Calculated properties

Formula, Space group, Case, measured, Method, Remark, Result
Be2BO2(BO3), Ima2, -, -, r2SCAN, -, formation enthalpy -2.74 eV/atom
NaLiBe3O4, P-6m2, -, -, r2SCAN+rVV10, -, mean atomic volume 12.3 Å³/atom
Rb2ZnCrF6, P4/mbm, -, -, r2SCAN+U, -, ρ_calc 4.62 g/cm³
Na2CdO2, P212121, -, -, r2SCAN, -, magnetic moment per atom 0.00 μ_B/atom
URe2Si2, I4/mmm, -, -, r2SCAN, -, ρ_calc 13.00 g/cm³; decomposition energy ΔE_d (compound minus competing phases) 62 meV atom⁻¹; atomisation energy per atom 6.39 eV/atom; total density of states (TDOS) at E_F 0.79 per eV per atom
LuHfN2Cl, P3m1, -, -, r2SCAN, -, high-frequency dielectric constant ε_∞ (r2SCAN) 5.28
Li2SiO3, C2/m, -, "Li2SiO3 (Cmc21): volume 9.83 Å³/atom (298 K, diffraction)", r2SCAN0, -, mean atomic volume 7.3 Å³/atom
ZnTh2HfP2N8, P1, -, -, r2SCAN, -, mean atomic volume 13.6 Å³/atom
LaMn7O12, Im-3, -, -, r2SCAN, -, ρ_calc 5.73 g/cm³; decomposition energy ΔE_d (compound minus competing phases) 4 meV atom⁻¹; atomisation energy per atom 5.35 eV/atom; total density of states (TDOS) at E_F 0.15 per eV per atom
CsCuTe, Cmcm, -, -, r2SCAN, -, computed electronic band gap 2.06 eV
NaSc2TaC2, P63/mmc, spin-paired calculation, -, r2SCAN, -, computed electronic band gap 0.00 eV
high-temperature barium metasilicate, -, -, density 4.4 g/cm³, PBE, -, ρ_calc 4.28 g/cm³; decomposition energy ΔE_d (compound minus competing phases) 23 meV atom⁻¹; atomisation energy per atom 6.13 eV/atom
LiNiInF6, P321, -, -, r2SCAN+U, the magnetic order is undecided, magnetic moment per atom 0.07 μ_B/atom
YAcPdSe2S, Cmcm, compare: mixture, -, PBE against the same mixture, -, energy above the competing phase assemblage with the Perdew-Burke-Ernzerhof functional -10 meV atom⁻¹
NbIrBe, Pnma, -, -, r2SCAN, -, ρ_calc 12.14 g/cm³; decomposition energy ΔE_d (compound minus competing phases) 55 meV atom⁻¹; atomisation energy per atom 6.37 eV/atom; total density of states (TDOS) at E_F 0.56 per eV per atom
K2Ba2Pt3, I213, -, -, r2SCANh, -, electronic band gap (r2SCANh hybrid meta-GGA) 1.73 eV